First-principles data

At the r2SCAN level, a neutral Rh-on-Si antisite in Zr2Rh3Si in R-3m (24-atom cell) shows an average DOS within approximately ±0.4 eV of the Fermi level of 0.627 states/eV per atom.

At the HSE06 level, a substitutional In impurity at the Ge site (In_Ge) (4-fold site) in GaNi4Sc2Ge3 in P-4m2 (1/12 substitution) shows an average DOS within approximately ±0.4 eV of the Fermi level of 0.479 states/eV per atom.

At the vdW-DF2 level, a (100)-oriented In2GeTe6 surface in C2/c (12.4 Å slab) (remark: doubtful: it includes the strain energy of another functional's geometry) shows a surface energy per unit area of 0.1 J m-2.

At the r2SCAN+SOC level, a (10-10)-oriented TaYN2 surface in R-3m (5.6 Å slab) (remark: doubtful: it includes the strain energy of another functional's geometry) shows a surface energy per unit area of 2.1 J m-2.

According to r2SCAN, Zr2Ge in P31m has a lattice constant a of 7.448 angstrom and a lattice parameter c of 3.811 angstrom.

At the r2SCAN level, MnLi2Br4 in Cmmm shows a lattice constant a of 7.793 angstrom, a lattice parameter b of 11.04 angstrom and a lattice parameter c of 3.873 angstrom. In the lab, it shows a = 7.778, b = 11.066, c = 3.882 Å (neutron powder diffraction, on the paper's own axes).

At the vdW-DF3-opt2 level, Pt2TaZr3Ge4 in Cm (remark: doubtful: the cell and its end members may not have kept one structure) shows an alloy formation enthalpy from the C2/m parent compounds Zr2PtGe2 and Ta2PtGe2 of 17.33 meV/atom.

According to PBEsol, Pt2Co5 in C2/m has a wavenumber of the lowest-lying optical phonon at the Brillouin zone centre (negative if imaginary) of 98.83 1/cm.

At the PBEsol level, La substituting for Sr in Sr2PtNiO6 in R-3 (1 in 6) shows an average DOS within approximately ±0.4 eV of the Fermi level of 0.582 states/eV per atom, a spin polarisation of the electronic states near the Fermi level of 4.80 %, a total spin moment ms of the cell of 0.983 μB and a largest atomic spin magnetic moment of 0.528 μB.

According to HSE06, ZnTl2I4 in P2_1 has a calculated largest eigenvalue gap in the neighborhood of the Fermi level of 3.707 eV and a calculated HOMO-LUMO energy gap ΔEHL of 3.707 eV.

At the HSEsol level, a (110)-oriented Al2CuPd2Y3Mg surface in Amm2 (5.7 Å slab) (remark: doubtful: it includes the strain energy of another functional's geometry) shows a surface energy per unit area of 1.5 J m-2.

At the HSE06 level, a (100) thin film of BiInS2 (thickness ≈ 12 Å, indices referred to the ordered cell) shows a calculated E_gap of 0.0 eV.